{"compound": "TiPdAu", "space_group": "I4mm, tetragonal", "system": "(110) plane strained biaxially by -1.5%", "method": "r2SCAN", "density of states within about 0.2 eV of the Fermi level [states/eV per atom]": 0.453, "mean Fermi velocity [10⁵ m/s]": 4.114, "energy relative to the unstrained cell [meV/atom]": 8.739, "mean in-plane stress, positive in tension [GPa]": -6.125}
{"compound": "Au₂GaSb", "space_group": "R3m, rhombohedral", "method": "HISS+SOC", "computed band gap [eV]": 0.00}
{"compound": "Ta2Au", "space_group": "Fmmm", "method": "HSE06", "computed band gap [eV]": 0.00}
{"compound": "Li3Te", "space_group": "Pm-3m", "system": "on the lattice of Ag3Te", "method": "HISS+SOC", "density of states within about 0.2 eV of the Fermi level [states/eV per atom]": 0.167}
{"compound": "SrCu₂O₂", "space_group": "I4₁/amd, tetragonal", "method": "r2SCAN", "remark": "without LO-TO splitting", "highest zone-center phonon frequency [cm-1]": 614}
{"compound": "Zr₂Sn", "space_group": "I4/mmm, tetragonal", "method": "mBEEF", "volume [Å³/atom]": 22.1}
{"compound": "Mg₃TiRh₄", "space_group": "P4/mmm, tetragonal", "method": "PBEsol", "remark": "without LO-TO splitting", "highest zone-center phonon frequency [cm-1]": 347}
{"compound": "Mg₃Hf₃Cu₃Zn₂In", "space_group": "Imm2, orthorhombic", "method": "PBEsol", "longitudinal speed of sound in a polycrystal [km/s]": 4.352, "transverse speed of sound in a polycrystal [km/s]": 2.319, "elastic Debye temperature [K]": 301.1}
{"compound": "MgAl₂S₄", "space_group": "P4̄2m, tetragonal", "experimental value": "MgAl2S4 (Pnma): optical gap = 4.33 eV (at 13 K, by optical absorption, on a single crystal)", "method": "HSE06", "computed band gap [eV]": 4.06}
{"compound": "NbCu2Ag", "space_group": "P4/mmm", "method": "PET-OMAD-S (machine-learned potential)", "remark": "without LO-TO splitting", "highest zone-center phonon frequency [cm-1]": 225}
{"compound": "GaAs", "system": "+3.6% strain along the [111] axis, no transverse cell relaxation", "experimental value": "unstrained GaAs (F-43m): highest zone-centre phonon = 268.2 cm⁻¹ (far-infrared ellipsometry)", "method": "GFN1-xTB (tight binding)", "remark": "without LO-TO splitting", "highest zone-center phonon frequency [cm-1]": 204}
{"compound": "Be6S5O", "space_group": "P31m", "system": "+1.6% biaxial strain in the (0001) plane, other dimensions held", "method": "r2SCAN", "remark": "without LO-TO splitting", "highest zone-center phonon frequency [cm-1]": 651}
{"compound": "KAuO₂", "space_group": "Cmcm, orthorhombic", "system": "(001) plane strained biaxially by -1.5%", "method": "r2SCAN", "computed smallest direct gap [eV]": 2.311}
{"compound": "ScZr₃Al₂", "space_group": "P4̄m2, tetragonal", "method": "vdW-DF-C09", "density of states within about 0.2 eV of the Fermi level [states/eV per atom]": 0.843}
{"compound": "Co₂Si", "space_group": "Fm3̄m, cubic", "system": "(001) plane strained biaxially by +2%", "method": "LDA", "density of states within about 0.2 eV of the Fermi level [states/eV per atom]": 1.476, "mean Fermi velocity [10⁵ m/s]": 2.944, "spin polarisation near the Fermi level [%]": -26.06, "largest spin moment on one atom [μB]": 0.208, "energy relative to the unstrained cell [meV/atom]": 8.560, "mean in-plane stress, positive in tension [GPa]": 5.950}
{"compound": "Ti₂Ir₃Ga", "space_group": "P4/mmm, tetragonal", "method": "rVV10", "computed band gap [eV]": 0.00}
{"compound": "Sc₃In₃Ga₂N₈", "space_group": "P2/m, monoclinic", "system": "(010) plane strained biaxially by -1.2%", "method": "PBEsol", "static dielectric constant": 55.4}
{"compound": "InAl3P2Sb2", "space_group": "Cm", "system": "-2% biaxial strain in the (001) plane", "method": "PBEsol", "energy relative to the unstrained cell [meV/atom]": 7.114, "mean in-plane stress, positive in tension [GPa]": -2.266}
{"compound": "CrCu₄In", "space_group": "F4̄3m, cubic", "method": "PBEsol", "bulk modulus [GPa]": 133}
{"compound": "FrYSe₂", "space_group": "R3̄m, rhombohedral", "system": "under uniaxial strain of +0.8% in the [112̄0] direction", "method": "r²SCAN+SOC", "volume [Å³/atom]": 33.5}
{"compound": "Ru₂Al₃", "space_group": "P3̄m1, trigonal", "method": "HSE06", "volume [Å³/atom]": 15.1}
{"compound": "Bi3SbTe6", "space_group": "Cm", "method": "r²SCAN+D3(BJ)", "mean distance from Sb to its 6 nearest neighbours [Å]": 3.096, "mean distance from Bi to its 6 nearest neighbours [Å]": 3.149}
{"compound": "SiC", "space_group": "Imm2, orthorhombic", "system": "(100) plane strained biaxially by -0.8%", "method": "PBEsol", "energy relative to the unstrained cell [meV/atom]": 2.422, "mean in-plane stress, positive in tension [GPa]": -4.453}
{"compound": "Ra₄As₃PH₄", "space_group": "R3m, rhombohedral", "method": "r2SCAN", "remark": "doubtful", "mean electronic relative permittivity": 5.901, "long-wavelength refractive index (mean over directions)": 2.429}
{"compound": "BaAg2Si2", "space_group": "I4/mmm", "system": "+2% biaxial strain in the (110) plane", "method": "HISS", "volume [Å³/atom]": 22.4}
{"compound": "Fr₂ScInI₆", "space_group": "Fm3̄m, cubic", "method": "SOGGA11", "computed smallest direct gap [eV]": 2.673}
{"compound": "Zr2Pd4HgAu", "space_group": "Cmmm", "method": "HSE06", "computed band gap [eV]": 0.00}
{"compound": "AlN", "space_group": "F4̄3m, cubic", "system": "(001) plane strained biaxially by +1.5%", "experimental value": "AlN (F-43m): highest zone-centre phonon = 646 cm⁻¹ (film, infrared spectroscopic ellipsometry)", "method": "PBEsol", "remark": "without LO-TO splitting", "highest zone-center phonon frequency [cm-1]": 644}
{"compound": "Ti₂Se", "space_group": "P6₃/mmc, hexagonal", "method": "optB88-vdW", "lowest optical phonon at the zone centre (negative if imaginary) [cm⁻¹]": 100.7}
{"compound": "Nb₄C₂SeSTe₂", "space_group": "Cm, monoclinic", "method": "r2SCAN", "density of states within about 0.2 eV of the Fermi level [states/eV per atom]": 0.161}
{"compound": "Cd₃PBrI₂", "space_group": "Pm, monoclinic", "method": "HSE06", "computed band gap [eV]": 2.20}
{"compound": "SrMg₂PAs", "space_group": "P3m1, trigonal", "method": "r2SCAN", "remark": "without LO-TO splitting", "highest zone-center phonon frequency [cm-1]": 302}